DFT results

With MVS, we obtain for cubic MnCo (Pm-3m) a density of states within about 0.2 eV of the Fermi level of 1.131 states/eV per atom, a mean Fermi velocity of 2.876 10⁵ m/s, a spin polarisation near the Fermi level of -24.44 % and a largest spin moment on one atom of 3.308 μB.

With optB88-vdW, we obtain for tetragonal MgIr2Ga2 (P4/mbm) a density of states within about 0.2 eV of the Fermi level of 0.259 states/eV per atom.

Calculations on monoclinic HfAu4Zn (C2/m) with PBEsol yield a density of states within about 0.2 eV of the Fermi level of 0.303 states/eV per atom, a shear modulus (Hill average) of 43.97 GPa, a Young's modulus (Hill average) of 120.7 GPa, a Poisson's ratio (Hill average) of 0.373, a longitudinal speed of sound in a polycrystal of 3.602 km/s and a transverse speed of sound in a polycrystal of 1.621 km/s.

With PBEsol, we obtain for orthorhombic Ti2V4Pd3 (Fmm2) a density of states within about 0.2 eV of the Fermi level of 1.327 states/eV per atom.

Calculations on tetragonal LaCuAuSn2 (I-4m2) with r2SCAN+SOC yield a density of states within about 0.2 eV of the Fermi level of 0.285 states/eV per atom.

Calculations on tetragonal VPdN2 (I-42d) (fixed MnPdN2 cell) with PBEsol yield a density of states within about 0.2 eV of the Fermi level of 0.643 states/eV per atom.

With r2SCAN, we obtain for cubic YOs2 (Fd-3m) a density of states within about 0.2 eV of the Fermi level of 0.988 states/eV per atom.

With PBEsol, we obtain for zinc-blende FeN (F-43m) a density of states within about 0.2 eV of the Fermi level of 0.676 states/eV per atom, a mean Fermi velocity of 3.601 10⁵ m/s, a shear modulus (Hill average) of 77.71 GPa, a Young's modulus (Hill average) of 214.7 GPa, an elastic constant C11 of 364.0 GPa and an elastic constant C12 of 270.7 GPa.

Calculations on WCrPd4 (P4/mmm) with r2SCAN (remark: not the ground state; doubtful) yield a density of states within about 0.2 eV of the Fermi level of 0.916 states/eV per atom.

With r2SCAN, we obtain for tetragonal Fe4CoPdAu2 (I4/mmm) (fixed Fe4CoPdNi2 cell) a density of states within about 0.2 eV of the Fermi level of 0.506 states/eV per atom, a spin polarisation near the Fermi level of -52.73 % and a largest spin moment on one atom of 2.798 μB.

With PBEsol, we obtain for hexagonal Sc4C2SbAs (P-6m2) (+1% biaxial strain parallel to (11-20)) a density of states within about 0.2 eV of the Fermi level of 0.299 states/eV per atom, an energy relative to the unstrained cell of 2.057 meV/atom and a mean in-plane stress, positive in tension of 2.072 GPa.

Calculations on orthorhombic NiAgCu6 (Pmm2) (+2% biaxial strain parallel to (010)) with r2SCAN yield a density of states within about 0.2 eV of the Fermi level of 0.374 states/eV per atom, an energy relative to the unstrained cell of 8.395 meV/atom and a mean in-plane stress, positive in tension of 5.218 GPa.

With optB88-vdW, we obtain for FeTi2Te4 (C2/m) a density of states within about 0.2 eV of the Fermi level of 0.839 states/eV per atom.

Calculations on cubic HgS (mercury sulfide) (Pm-3m) (fixed PbS cell) with rSCAN yield a density of states within about 0.2 eV of the Fermi level of 1.141 states/eV per atom and a mean Fermi velocity of 3.502 10⁵ m/s.

Calculations on tetragonal Sc2FeSn4Ge2 (I4/mmm) with PBEsol (remark: doubtful) yield a density of states within about 0.2 eV of the Fermi level of 0.234 states/eV per atom.

With r2SCAN+SOC, we obtain for cubic TaW2Ag (Fm-3m) a density of states within about 0.2 eV of the Fermi level of 0.942 states/eV per atom.

Calculations on NdPt2Si2 (I4/mmm) with optB86b-vdW+U+SOC yield a density of states within about 0.2 eV of the Fermi level of 0.650 states/eV per atom, a largest spin moment on one atom of 2.831 μB and a largest orbital moment on one atom, in size of 1.601 μB.

With r2SCAN, we obtain for UPtSn (P-62m) (+1% uniaxial strain along [1-100]) a density of states within about 0.2 eV of the Fermi level of 0.740 states/eV per atom, a spin polarisation near the Fermi level of 68.88 %, a largest spin moment on one atom of 2.589 μB and a uniaxial stress, positive in tension of 1.159 GPa.

With r2SCAN+SOC, we obtain for orthorhombic TaRh5 (Cmmm) (+0.5% biaxial strain parallel to (010)) a density of states within about 0.2 eV of the Fermi level of 0.749 states/eV per atom.

With LDA, we obtain for LaWO4 (Cmmm) a density of states within about 0.2 eV of the Fermi level of 0.393 states/eV per atom.

With r2SCAN, we obtain for PtNi2CuGa4 (P4mm) a density of states within about 0.2 eV of the Fermi level of 0.335 states/eV per atom.

With PBEsol, we obtain for orthorhombic HfZrTa2NbC5 (Imm2) (-3% biaxial strain parallel to (001)) a density of states within about 0.2 eV of the Fermi level of 0.308 states/eV per atom, an energy relative to the unstrained cell of 44.39 meV/atom and a mean in-plane stress, positive in tension of -21.53 GPa.

In the lab, YbMn2Ge2 (I4/mmm) shows an ordered moment of 3.03 μB (powder, for Mn, 10 K, neutron diffraction). Calculations on tetragonal YbMn2Ge2 (I4/mmm) with PBEsol+SOC (remark: not the ground state; 4f moments left out) yield a density of states within about 0.2 eV of the Fermi level of 0.613 states/eV per atom, a largest spin moment on one atom of 2.096 μB and a largest orbital moment on one atom, in size of 0.022 μB.

Calculations on tetragonal ordered Ti2Mo0.5W0.5Ni (P4/mmm) with r2SCAN+rVV10 yield a density of states within about 0.2 eV of the Fermi level of 0.883 states/eV per atom.

Calculations on Cs2NaNbOF5 (I4mm) (-1% uniaxial strain along [110]) with PBEsol yield a density of states within about 0.2 eV of the Fermi level of 0.538 states/eV per atom, an energy relative to the unstrained cell of 0.637 meV/atom and a uniaxial stress, positive in tension of -0.533 GPa.

With PBEsol, we obtain for monoclinic Ti2HfMoC4 (C2/m) a density of states within about 0.2 eV of the Fermi level of 0.327 states/eV per atom.

Calculations on orthorhombic Cu7PtAu (Imm2) with SCAN+rVV10 yield a density of states within about 0.2 eV of the Fermi level of 0.308 states/eV per atom.

With LDA, we obtain for monoclinic YNiIn (C2/m) a density of states within about 0.2 eV of the Fermi level of 0.641 states/eV per atom.

Calculations on tetragonal SrMnP (P4/nmm) (under an applied pressure of 4.5 GPa) with r2SCAN yield a density of states within about 0.2 eV of the Fermi level of 0.364 states/eV per atom, a spin polarisation near the Fermi level of -43.42 % and a largest spin moment on one atom of 2.059 μB.

With HSE06, we obtain for monoclinic NbAl6 (C2/m) a density of states within about 0.2 eV of the Fermi level of 0.321 states/eV per atom, a shear modulus (Hill average) of 54.75 GPa, a Young's modulus (Hill average) of 138.8 GPa, a Poisson's ratio (Hill average) of 0.268, a longitudinal speed of sound in a polycrystal of 6.875 km/s and a transverse speed of sound in a polycrystal of 3.872 km/s.

Calculations on CdZn5 (P-62m) with vdW-DF2 yield a density of states within about 0.2 eV of the Fermi level of 0.316 states/eV per atom.

Calculations on tetragonal ZrPd5Ga (P4/mmm) (uniaxially strained by +2% along [001]) with HSE06 yield a density of states within about 0.2 eV of the Fermi level of 0.143 states/eV per atom, an energy relative to the unstrained cell of 2.918 meV/atom and a uniaxial stress, positive in tension of 2.811 GPa.